Calculated properties

formula & symmetry & case & functional & remark & result & experimental value \\
\hline
rhombohedral SiGe & R3m, rhombohedral & V(Ge)× defect (site 1 of 4), cell size N_atoms = 32 & PBEsol & - & mean radial displacement of the defect's first coordination shell (positive outward) -0.269 angstrom; maximum host-atom displacement 0.416 angstrom & - \\
massicot (lead monoxide) & - & - & PBE+D3(BJ) & - & ΔH_f -1.1 eV per atom & formation enthalpy = -217 kJ/mol, or -1.12 eV/atom (β, orthorhombic) \\
trigonal gallium aluminum arsenide (Ga5Al3As8) & P3m1, trigonal & - & HSE06@PBE & - & computed largest eigenvalue gap in the neighborhood of the Fermi level 1.521 eV; computed occupied-unoccupied gap 1.521 eV & - \\
FeB-type titanium monosilicide & Pnma, orthorhombic & - & r²SCAN & - & near-Fermi-level density of states (DOS, window half-width ≈ 0.4 eV) 0.380 states/eV per atom & - \\
cubic potassium magnesium nickel fluoride (K4Mg3NiF12) & Im-3m, cubic & - & r²SCAN & - & ΔH_f -3.4 eV per atom & - \\
orthorhombic Ru2CoNi3Al6 intermetallic & Cmmm, orthorhombic & - & SevenNet-l3i5 (machine-learned potential) & - & volume 13 Å³ per atom & - \\
rhombohedral lithium silver oxide (LiAg3O2) & R-3m, rhombohedral & - & PBEsol & - & compression modulus 73 GPa & - \\
trigonal magnesium beryllium nitride (MgBe2N2) & P-3m1, trigonal & - & PBEsol & - & volume 8 Å³ per atom & volume = 7.70 Å³/atom (diffraction) \\
tetragonal NbSiP & P4/nmm, tetragonal & V(Si)× defect, 24-atom host supercell, chemical potentials taken from the elemental phases & r²SCAN & doubtful: it includes the strain energy of another functional's geometry & E_f 1.6 eV & - \\
zinc-blende germanium carbide & F-43m, cubic & Ga(Ge) defect, 1 in every 16 substituted & PBEsol & - & substitution energy 1.0 eV & - \\
tetragonal In4SbAs2P & P-42m, tetragonal & - & PBE & - & ΔH_f -0.2 eV per atom & - \\
GaAl2PAs2 & Imm2 & (010) surface, 18.0 Å film & revPBE+D3(BJ) & - & surface energy σ 1.2 J/m^2 & - \\